EuNi₄Si₂ (space group Pnma, orthorhombic); PBE+U; net magnetic moment μ: 1.00 Bohr magnetons per atom
SrMnCO2 (space group Pmmm), -1% uniaxial strain along [100]; r2SCAN; net magnetic moment μ: 0.00 Bohr magnetons per atom
KInCr₂F₁₀ (space group Pmma, orthorhombic); r2SCAN; net magnetic moment μ: 0.00 Bohr magnetons per atom
PdPt₂Ni (space group Pmmm, orthorhombic); optB88-vdW; net magnetic moment μ: 0.36 Bohr magnetons per atom
GdHgPb (space group P6₃/mmc, hexagonal); r2SCAN; net magnetic moment μ: 2.43 Bohr magnetons per atom
CaLaCo₃O₇ (space group P2₁, monoclinic); PBE+U; net magnetic moment μ: 0.33 Bohr magnetons per atom
CrTi₃HfN₅ (space group I4mm, tetragonal); HSE06; net magnetic moment μ: 0.21 Bohr magnetons per atom
CoNi₃ (space group P4/mmm, tetragonal); WC; net magnetic moment μ: 0.91 Bohr magnetons per atom; vs experimental value: CoNi3 (alloy, Fm-3m): saturation moment per atom = 0.9625 μB (magnetic induction)
W₂MoReSeS₇, 2D sheet; PBE; net magnetic moment μ: 0.07 Bohr magnetons per atom
MnRu6Al (space group P4/mmm); PBE; net magnetic moment μ: 0.09 Bohr magnetons per atom
BaTi₃O₆ (space group P4/mmm, tetragonal); r2SCAN; net magnetic moment μ: 0.19 Bohr magnetons per atom
PbSrRu₂O₆ (space group Imm2, orthorhombic); revPBE; net magnetic moment μ: 0.35 Bohr magnetons per atom